crystal & space group & system & method & remark & cell volume per atom [Å3/atom] & observed \\
\hline
AgHgSbSe$_2$ & P2$_1$/m & - & r²SCAN & doubtful: it relaxed to a cell whose proportions differ from the given one's by over 8% & 31.2 & - \\
CdSiN$_2$ & R$\bar{3}$m & - & optPBE-vdW & - & 16.1 & - \\
MgBeSnPbP$_4$ & Aem2 & - & r²SCAN & - & 22.9 & - \\
NaHSe & Ama2 & - & optB88-vdW & - & 22.3 & - \\
PoSbBr & P3m1 & - & r²SCAN+D3(BJ) & - & 33.8 & - \\
ordered Ti$_{1.5}$Zr$_{0.5}$BiP & P$\bar{3}$m1 & P3m1 order with 4% unlike pairs & PET-OMat-S (machine-learned potential) & - & 19.8 & - \\
CdTeMoO6 & P-421m & +2% uniaxial strain along [110] & r²SCAN+rVV10 & - & 13.9 & unstrained CdTeMoO6 (P-421m): volume = 14.05 Å³/atom (diffraction) \\
Ba$_2$ZnAsBi & P2$_1$/m & -3% biaxial strain in the (010) plane & GGA-PBEsol & - & 33.2 & - \\
Hf$_2$Zr$_2$CN$_3$ & P3m1 & at 1.5 GPa & r²SCAN & - & 12.0 & - \\
ordered Si$_{2.5}$Sn$_{1.5}$C & Cm & - & GGA-PBEsol & - & 18.5 & - \\
Mg2BiPO6 & Cmcm & - & r²SCAN & - & 12.2 & Mg2BiPO6 (Pnma): volume = 12.25 Å³/atom (diffraction) \\
Li$_2$CdGeSe$_2$Te$_2$ & Fmm2 & - & GGA-PBEsol & - & 27.1 & - \\